When S(N) (site 3 of 4) in orthorhombic CHf2N (No. 25) (substitution level 1/8) is calculated with PBEsol, the substitution energy is 2.34 eV.

We ran HSE06 on As(Se) (next to 3 Li, 2 Mn and 1 Sc) in monoclinic Li2MnScSe4 (No. 10) (substitution level 1/16) and found that its electronic density of states near the Fermi level (within about 0.4 eV) is 0.160 states/eV per atom, its spin polarization around the Fermi energy is 87.96 %, its total spin magnetic moment of the cell is 15 μB and its maximum local spin moment is 4.294 μB.

When Cl(S) in monoclinic Cu2S2Se2SiZn (No. 5) (6.25% Cl doping) is calculated with HSE06 (remark: doubtful: the cells may differ in a second way, such as a distortion that only some of them made, so their differences needn't come from the stated change), the calculated largest eigenvalue gap in the neighborhood of the Fermi level is 1.938 eV.

We ran BEEF-vdW on Cu(i)^{×} in monoclinic Br3NbTe (No. 13) (40-atom host supercell, chemical potentials taken from the elemental phases) (remark: doubtful: it includes the strain energy of another functional's geometry) and found that its ΔEf is 0.89 eV.

We ran r2SCAN on Bi substituting for Pt in Sn3PtS3Se5 (P3m1) (1 in 4) (remark: doubtful: the moment doesn't fit the electron count, so bands are partly filled on this k-mesh) and found that its total spin magnetic moment of the cell is 0.778 μB and its maximum local spin moment is 0.098 μB.

When tetragonal Ce5Si3 (No. 140) is calculated with PBEsol, the electronic density of states near the Fermi level (within about 0.4 eV) is 3.272 states/eV per atom, the spin polarization around the Fermi energy is 34.97 % and the maximum local spin moment is 0.571 μB.

We ran HSE06 on As(Si) in rhombohedral Al3Co3Si (No. 166) (substitution level 1/4) and found that its electronic density of states near the Fermi level (within about 0.4 eV) is 0.250 states/eV per atom, its spin polarization around the Fermi energy is 18.77 % and its maximum local spin moment is 0.816 μB.

We ran HSE06 on PbGeN6Br2 (Pm) (remark: doubtful: it relaxed to a cell whose proportions differ from the given one's by over 8%) and found that its average volume per atom is 19.4 Å³/atom.

When Sn(Al) in rhombohedral AlCoCu4Ru2 (No. 160) (substitution level 1/4) is calculated with PBEsol, the substitution energy is 1.04 eV.

We ran SOGGA11 on Ga(Pb) (site 1 of 3) in triclinic CdPb3Se6Sn2 (No. 1) (substitution level 1/6) (remark: doubtful: it includes the strain energy of another functional's geometry) and found that its substitution energy is 0.77 eV.

We ran TM on Ca(Ir)^{×} in tetragonal BaCaIr2N2 (No. 115) (24-atom host supercell) and found that its electronic density of states near the Fermi level (within about 0.4 eV) is 0.366 states/eV per atom.

We ran PBEsol on V(N)^{×} in triclinic CN2O3Ti6 (No. 2) (36-atom host supercell) (remark: doubtful: it relaxed to a cell whose proportions differ from the given one's by over 8%) and found that its electronic density of states near the Fermi level (within about 0.4 eV) is 0.476 states/eV per atom.

When Cd substituting for Mg in Ca2MgCu4 (I4/mcm) (1 in 4) is calculated with LDA, the electronic density of states near the Fermi level (within about 0.4 eV) is 0.472 states/eV per atom.

When the (110) surface of Ca5Zn4Ge (P4/mmm) (7.6 Å film) is calculated with r2SCAN+SOC, the workfunction is 3.13 eV.

We ran LDA on a L12 uranium trialuminide(111) slab (t_film = 12.2 Å) (remark: not the ground state; doubtful) and found that its workfunction is 3.85 eV.

When V(Bi)^{×} in monoclinic Bi2Cl2MgMnS4 (No. 12) (30-atom host supercell) is calculated with PBEsol (remark: not the ground state), the total spin magnetic moment of the cell is 12 μB and the maximum local spin moment is 3.828 μB.

We ran PET-OMat-S (machine-learned potential) on tetragonal Cu2MoNi (No. 99) and found that its Hill-averaged shear modulus GH is 71.04 GPa, its Hill Young's modulus EH is 187.9 GPa, its elastic stiffness c11 is 311.8 GPa, its elastic stiffness c12 is 88.90 GPa, its elastic stiffness c13 is 144.7 GPa and its elastic stiffness c33 is 216.0 GPa.

We ran PBEsol on Nb(V) (15-fold site) in hexagonal pentavanadium trisilicide (substitution level 1/20) and found that its substitution energy is -0.47 eV.

When rhombohedral PS2Zr2 (No. 166) is calculated with BEEF-vdW, the electronic density of states near the Fermi level (within about 0.4 eV) is 0.348 states/eV per atom.

We ran r2SCAN+SOC on monoclinic Al2LiPd6Pt3 (No. 12) and found that its electronic density of states near the Fermi level (within about 0.4 eV) is 0.736 states/eV per atom and its excess enthalpy over a mechanical mixture of P4/mmm LiPtPd2 and P4/mmm AlPtPd2 is -1.283 meV per atom.

When V(Pt)^{×} (site 3 of 5) in tetragonal MnPt12Ti3 (No. 123) (32-atom host supercell) is calculated with PBEsol, the electronic density of states near the Fermi level (within about 0.4 eV) is 0.506 states/eV per atom, the spin polarization around the Fermi energy is 14.95 %, the total spin magnetic moment of the cell is 9.417 μB and the maximum local spin moment is 3.994 μB.

When monoclinic Se3Te3Ti2 (No. 6) is calculated with LDA, the electronic density of states near the Fermi level (within about 0.4 eV) is 0.317 states/eV per atom.

Measurements on Mo2Se3Te (alloy, P63/mmc) find an optical gap of 1.42 eV (1 layer, photoluminescence peak). When V(Se)^{×} (site 3 of 3) in rhombohedral Mo2Se3Te (No. 160) (24-atom host supercell) is calculated with DD-PBE0, the calculated largest eigenvalue gap in the neighborhood of the Fermi level is 0.314 eV and the calculated E_LUMO − E_HOMO is 0.314 eV.

We ran HSE06 on a monoclinic BiF5Sr(110) slab (No. 15) (t_film = 8.4 Å) and found that its average nearest-neighbour interatomic distance is 2.273 Å, its vertical distance between the film's topmost and bottommost nuclei is 7.117 Å and its shortest interatomic distance is 2.106 Å.

When a tetragonal AuHf2Rh2(101) slab (No. 127) (t_film = 10.3 Å) is calculated with r2SCAN, the calculated band gap is 0.00 eV.

We ran LDA on a tetragonal CaGaIr2Si(100) slab (No. 129) (t_film = 4.1 Å) (remark: doubtful: it includes the strain energy of another functional's geometry) and found that its surface formation energy is 1.68 J/m^2.

We ran LDA on an orthorhombic Hg4PbSe5(100) slab (No. 44) (t_film = 4.4 Å) and found that its calculated band gap is 1.85 eV.

When Mn(Zn) in LiNbO3-type zinc metagermanate (substitution level 1/8) is calculated with PBEsol, the maximum local spin moment is 4.045 μB.

When I(Se) (next to 1 Sb and 2 Y) in monoclinic K2SbSe4Y (No. 10) (substitution level 1/16) is calculated with HSE06 (remark: doubtful: the cells may differ in a second way, such as a distortion that only some of them made, so their differences needn't come from the stated change), the calculated largest eigenvalue gap in the neighborhood of the Fermi level is 1.854 eV.

We ran LDA (VWN) on rhombohedral GeSb3 (No. 166) and found that its calculated band gap is 0.00 eV.

Measurements on bulk CaTiO3 (Pnma) find a band gap of 3.5 eV (powder). We ran r2SCAN+rVV10 on the (10-11) surface of CaTiO3 (R-3) (13.1 Å film) and found that its calculated band gap is 4.01 eV.

We ran PBEsol on a trigonal La2O6U(11-20) slab (No. 164) (t_film = 7.8 Å) and found that its calculated smallest valence-to-conduction band gap at the same k-point is 1.870 eV.